Formula	Space group	Case	experiment	Functional	Remark	Result
AsGa₄N₂P	P3m1	ordered, space group P3m1, 30% unlike pairs	-	r2SCAN	-	formation enthalpy -0.25 eV atom⁻¹
La₄O₈Pd	Cmmm	-	-	PBEsol	without LO-TO splitting	highest phonon wavenumber at q = 0 (without LO–TO splitting) 664 cm^-1
CrNi3Al2	Cmmm	spins parallel	-	OFR2	-	largest on-site spin moment 2.710 μ_B
Cu₂NaSe₄V	P4̄2m	-	-	vdW-DF3-opt1	-	calculated Eg 0.67 eV
CaSc2O4	Pnma	-	a = 9.453, b = 3.141, c = 11.123 Å (diffraction, on the paper's own axes), density 3.89 g/cm³	r2SCAN	-	cell parameter a 9.465 Å; unit-cell edge length b 3.147 Å; unit cell dimension c 11.13 Å; mass density 3.887 g/cm3; mean nearest-neighbour (NN) spacing 2.144 Å; minimum distance from Sc to its nearest neighbors 2.063 Å
Pb2SSe	-	sheet, +0.8% biaxial strain in its plane	-	LDA	doubtful	valence band maximum below the vacuum level 4.55 eV
AgMgY₂	Fm3̄m	-	-	WC	-	average DOS within approximately ±0.2 eV of the Fermi level 1.217 states/eV per atom; Fermi-surface average of vF 2.508 10⁵ m/s
CrNa₂ScSe₄	P2/m	magnetic ordering: 120° spiral	-	LDA	-	calculated Eg 0.76 eV
MgSbSe₃	R3̄	-	-	HSE06+D3(BJ)	-	calculated Eg 1.77 eV
SrZrWO6	P312	-	-	PBEsol	-	conduction-band effective mass 2.23 m_0
ordered Sn₀.₂Si₀.₈C	P3m1	-	-	PBEsol	without LO-TO splitting	highest phonon wavenumber at q = 0 (without LO–TO splitting) 920 cm^-1
AgSe₂Y	C2/m	-	-	r2SCAN	-	formation enthalpy -1.43 eV atom⁻¹
Fe₅Ga₂Si	I4/mmm	(001) plane strained biaxially by +0.75%	-	PBEsol+DMFT	-	largest local d moment surviving at long times in the paramagnet 2.128 μ_B; largest instantaneous d-shell magnetic moment 2.469 μ_B
CrNb₄	C2/m	-	-	MACE-MPA-0 (machine-learned potential)	-	compression modulus 187 GPa
Li2In2Te3S	C2	-	-	HSE06	-	calculated minimum direct energy gap 2.263 eV
U3O8	Cmmm	+0.75% biaxial strain in the (010) plane	-	CHGNet 0.3.0 (machine-learned potential)	-	E_strain 1.388 meV/atom; mean in-plane stress σ∥ (positive = tensile) 1.824 GPa
C₂N₂Te₂	P2₁2₁2₁	-	-	r²SCAN+D3(BJ)	doubtful	reciprocal of the direction-averaged inverse hole effective mass 2.872 m_0
Cd₂Pb₃S₃Se₂	Imm2	-	-	r2SCAN	-	conduction-band effective mass 0.72 m_0
As₂CoZr₂	P6₃/mmc	-	-	PBEsol+DMFT	-	largest local d moment surviving at long times in the paramagnet 0.517 μ_B; largest instantaneous d-shell magnetic moment 1.407 μ_B; effective mass enhancement 1.909
Nb2RuCo3	R-3m	-	-	PBEsol	-	reflectance at 589 nm 66.22 %; refractive index at 589 nm 2.936; refractive index at 193 nm 1.022; k at 193 nm 2.643
Ga₂TiZn	P4/mmm	-	-	HSE06	-	formation enthalpy -0.41 eV atom⁻¹
Ir2CoPtSi2	P3m1	-	-	PBEsol	-	volume 13.1 Å3/atom
YbFeIn5	P4/mmm	-	-	MACE-MPA-0 (machine-learned potential)	not the ground state	GH 27.14 GPa; polycrystalline Young's modulus (Hill) 69.69 GPa; elastic stiffness coefficient c11 96.06 GPa; elastic stiffness coefficient c12 31.17 GPa; elastic stiffness coefficient c13 41.47 GPa; elastic stiffness coefficient c33 66.67 GPa
MoNbS₆Ti	P3m1	(0001)-plane biaxial strain: +2%, cell clamped out of plane	-	rVV10	doubtful: the average over energy may be far from the value at the Fermi level itself, and can even change the other way	average DOS within approximately ±0.2 eV of the Fermi level 0.560 states/eV per atom